First-principles data

| Crystal | Space group | Case | Theory | Remark | Result | observed |
|---|---|---|---|---|---|---|
| K2Mn4GeSe3 | Amm2 | - | r2SCAN+rVV10 | - | formation enthalpy -0.8 eV atom⁻¹ | - |
| AgNbF6 | R-3 | - | r²SCAN | - | mass density 4.06 g/cc; cohesion energy 4.68 eV atom⁻¹ | - |
| NbSeS | R3m | - | optB86b-vdW | - | formation enthalpy -1.0 eV atom⁻¹ | - |
| Tb3ScS6 | R3 | compare: structure | RPBE | 4f levels left out | GGA-RPBE atomic volume 25.43 Å3/atom; RPBE formation energy -1.955 eV atom⁻¹ | - |
| Y2Mg3Sb4 | P-3m1 | - | r²SCAN | - | mass density 4.63 g/cc; decomposition energy ΔEd (compound minus competing phases) 51 meV/atom; cohesion energy 3.48 eV atom⁻¹ | - |
| Cs2Mg(TeO3)2 | C2 | - | r²SCAN | - | electronic contribution to the dielectric constant from r2SCAN 2.67 | - |
| Li2EuBe2Ge2 | R-3m | - | r2SCAN+rVV10, quasi-harmonic to first order | - | r2SCAN-calculated average linear thermal expansivity at room temperature 14.8 10⁻⁶/K; mean αL (r²SCAN, 300–1000 K) 16.4 10⁻⁶/K; mode-averaged Grüneisen parameter at room temperature calculated with the r²SCAN functional 1.07; constant-volume thermal pressure coefficient at room temperature from the r2SCAN functional 2.29 MPa/K | - |
| FeRh3PdAl3 | R-3m | - | r²SCAN | - | net magnetization 0.0 μ_B/atom | - |
| ilmenite-type NaNbO3 | - | - | G₀W₀@r2SCAN, before the exciton | - | calculated G0W0 band gap without excitonic effects 6.28 eV | - |
| U2OsC2 | I4/mmm | - | r²SCAN | - | average volume per atom 15 Å3/atom | - |
| Ni2GeO4 | Fd-3m | - | r2SCAN+U | - | net magnetization 0.0 μ_B/atom | - |
| NiMnSnO4 | Imma | - | r2SCAN+U | - | average volume per atom 12 Å3/atom | - |
| TlCdCl3 | Pnma | - | r2SCANh | - | calculated minimum direct energy gap 4.48 eV; calculated band gap in the presence of spin-orbit coupling 3.88 eV; mass density 5.27 g/cc; decomposition energy ΔEd (compound minus competing phases) -21 meV/atom | TlCdCl3 (phase not stated): density = 5.31 g/cm³ |
| Na3Mn3BiP2 | C2/m | - | r²SCAN | - | average volume per atom 21 Å3/atom | - |
| LuBS3 | Pna21 | - | PBE | - | calculated band gap 2.2 eV | - |
| NaCa4Ge3 | I4/mcm | - | r²SCAN | - | max. atomic moment 0.06 Bohr magnetons; saturation magnetization 0.01 T; absolute DOS spin polarization at EF 27 % | - |
| K2CaC4 | Pn-3m | - | r²SCAN | - | average volume per atom 26 Å3/atom | - |
| KNaPbBr4 | Imma | - | r²SCAN | - | mass density 3.65 g/cc; decomposition energy ΔEd (compound minus competing phases) 48 meV/atom; cohesion energy 2.94 eV atom⁻¹ | - |
| Li3MoO4(O2) | Cmc21 | - | r²SCAN | - | net magnetization 0.0 μ_B/atom | - |
| ThV2O7 | R-3m | - | r2SCAN+U | - | calculated band gap 3.5 eV | - |
| BaRh4O8 | C2/m | - | r²SCAN | - | mass density 7.45 g/cc; decomposition energy ΔEd (compound minus competing phases) 10 meV/atom; cohesion energy 4.91 eV atom⁻¹ | - |
| FeCrO4 | Pc | - | r2SCAN+U | - | mass density 4.87 g/cc | - |
| Zn2FeTaO6 | R3 | - | r²SCAN | - | net magnetization 0.0 μ_B/atom | - |
| Rb2AgPdBr6 | I4/mmm | - | HSEsol | - | formation enthalpy -1.0 eV atom⁻¹ | - |
| Ga2SnGe2Te3 | R3m | - | r2SCAN with spin-orbit coupling | - | Rashba coupling strength αR at the bottom of the conduction band in r2SCAN 0.20 eV Å; uniaxial spin fraction at the CB edge (r2SCAN) 50 %; overall proportion of CBM spin polarization along one axis from r2SCAN 50 %; valley splitting energy at the top of the valence band with the r2SCAN meta-GGA 0.000 meV | - |
| Rb2TlInH4 | Pmc21 | - | HSE06 | - | formation enthalpy -0.1 eV atom⁻¹ | - |
| AlSb2Te2Br5 | P-1 | - | r2SCAN+D4 | - | formation enthalpy -0.7 eV atom⁻¹ | - |
| BeNi2F9 | P1 | - | r2SCAN+U | the magnetic order is undecided | max. atomic moment 2.21 Bohr magnetons; saturation magnetization 0.28 T; energy of the lowest non-ferromagnetic order relative to the ferromagnetic state 0.0 meV per magnetic atom | - |
| Na2CrTe2 | Immm | - | r²SCAN | - | net magnetization 0.0 μ_B/atom | - |
| 1T-SnS2 | - | - | r2SCAN+rVV10 | - | E_exf 15.9 meV/Å^2; isolated-layer ionization energy IE (work function if metallic) 7.11 eV; areal magnetization of an isolated monolayer 0 μB per nm²; calculated difference between the minimum direct gap and the fundamental band gap of the freestanding monolayer 0.26 eV; calculated Eg(monolayer) − Eg(bulk) 0.22 eV | - |
| Gd2OS2 | P21/c | - | r2SCAN+rVV10 | - | mass density 6.64 g/cc; decomposition energy ΔEd (compound minus competing phases) 6 meV/atom; cohesion energy 6.44 eV atom⁻¹ | - |
| CsMnF3 | P63/mmc | - | r2SCAN+U | - | max. atomic moment 4.24 Bohr magnetons; saturation magnetization 0.00 T; energy of the lowest non-ferromagnetic order relative to the ferromagnetic state -24 meV per magnetic atom | CsMnF3 (Pm-3m): ordered moment = 4.77 μB (for Mn, 10 K, neutron powder diffraction) |